DFT results

hexagonal hafnium mononitride (HfN) [P6_3/mmc], +1.2% uniaxial strain parallel to [0001]
functional: DFT (r2SCAN)
volume: 12 Å³/atom
measured: unstrained HfN (Fm-3m): volume = 11.53 Å³/atom (diffraction)

rhombohedral HfCaAs2 [R-3m], (0001) plane strained biaxially by +1%
functional: DFT (PBEsol)
strain normal to the (0001) plane: -0.847 %

hexagonal AuAgCa2P2 [P-6m2]
functional: DFT (LDA)
formation energy: -0.9 eV/atom

SnSSe [P2/m], +3% uniaxial strain along [001]
functional: PBE+D3(BJ)
longest distance from S to its first shell of neighbours: 2.646 Å
mean transverse strain: -0.975 %